How well do first-principles methods describe CaB2O2(OH)4 (C2/c)?

Volume
- calculated, r²SCAN+rVV10: 7.99 Å³/atom
- calculated, DFT (r2SCAN): 8.11 Å³/atom
- lab: 8.18 Å³/atom (diffraction)

Density
- calculated, DFT (r2SCAN): 2.55 g/cm³
- calculated, r²SCAN+rVV10: 2.58 g/cm³
- lab: 2.54 g/cm³ (vimsite)